Calculated properties

HSEsol run on GaAl5PAs5 [P3m1] finished: volume = 22.0 Å³/atom
PET-OMAD-S (machine-learned potential) run on SnPb3CGe3 [P3m1] finished: volume = 27.2 Å³/atom
rVV10 run on Bi2OS2 [P4/nmm], +3% biaxial strain in the (001) plane finished: volume = 23.5 Å³/atom
r2SCAN+SOC run on WAlSe2S2 [No. 65] finished: volume = 20.7 Å³/atom
PBEsol run on SrS2 [No. 71] finished: volume = 25.6 Å³/atom
r²SCAN run on Cd2Hg2SSe3 [No. 156] finished: volume = 28.3 Å³/atom
PET-OMAD-S (machine-learned potential) run on thortveitite-type Y2Si2O7 finished: volume = 13.0 Å³/atom; vs experiment: volume = 12.92 Å³/atom (280 K, diffraction)
SG4 run on Zn3GaAl [No. 186] finished: volume = 15.2 Å³/atom
vdW-DF2 run on Hf2PdPt3Au2 [No. 21] finished: volume = 18.5 Å³/atom
HSE06 run on PtSi3C3Sn [No. 6] finished: volume = 13.5 Å³/atom
r2SCAN+D3(BJ) run on Rh2ZnGa [No. 123] finished: volume = 13.2 Å³/atom
optB88-vdW run on AgIn4AlTe8 [No. 111] finished: volume = 36.0 Å³/atom
PET-OMat-S+D3(BJ) (machine-learned potential) run on Al2IClBr4 [P1] finished: volume = 28.0 Å³/atom
TM run on palmierite-type Ba3V2O8, biaxial ε∥ = -1.5%, (0001) plane finished: volume = 15.4 Å³/atom; vs experiment: unstrained Ba3V2O8 (R-3m): volume = 15.88 Å³/atom (diffraction)
PBEsol run on MnP-type WP [No. 62], biaxial ε∥ = -2%, (010) plane finished: volume = 14.0 Å³/atom; vs experiment: unstrained WP (Pnma): volume = 14.39 Å³/atom (diffraction)
PBEsol run on CaLu2AlO [No. 123] finished: volume = 19.5 Å³/atom
r²SCAN run on Sn5Ge2Si3 [No. 44], biaxial ε∥ = -0.8%, (100) plane finished: volume = 27.4 Å³/atom
HSE03+SOC run on LaZnGa [No. 44] finished: volume = 22.9 Å³/atom
rev-vdW-DF2 run on Pt2Cu3Ni3 [No. 69] finished: volume = 12.3 Å³/atom
N12 run on RhSn2 [No. 225], biaxial ε∥ = +1%, (001) plane finished: volume = 21.2 Å³/atom; vs experiment: unstrained RhSn2 (I4/mcm): volume = 19.37 Å³/atom (diffraction)
HISS run on GaAl3N3P [No. 38] finished: volume = 12.6 Å³/atom
MS1 run on Hg5Se2Te3 [No. 160] finished: volume = 32.6 Å³/atom
PBEsol run on Ba2FeAgO6 [No. 225] (remark: not the ground state) finished: volume = 12.8 Å³/atom
HSE06 run on CrW3Sb8 [P422] (remark: not the ground state; doubtful) finished: volume = 21.2 Å³/atom
HSE06 run on HfMo2O [No. 65] finished: volume = 14.4 Å³/atom
r²SCAN run on Mg6SnAl [P4/mmm] finished: volume = 21.4 Å³/atom
MACE-MPA-0 (machine-learned potential) run on GaGePb [R-3m] finished: volume = 29.0 Å³/atom
PET-MAD-S 1.6 (machine-learned potential) run on GaB2P3 [No. 156], biaxial ε∥ = -1.6%, (0001) plane finished: volume = 13.9 Å³/atom
MACE-MPA-0 (machine-learned potential) run on HfTi2Pt9 [P-3m1] finished: volume = 15.7 Å³/atom
MACE-MPA-0 (machine-learned potential) run on YScIn6 [P4/mmm] finished: volume = 24.4 Å³/atom
MACE-MPA-0 (machine-learned potential) run on Na2LiInBr2Cl4 [P1] finished: volume = 27.8 Å³/atom
PET-OMAD-S (machine-learned potential) run on Ga4PSb3 [No. 38] finished: volume = 26.2 Å³/atom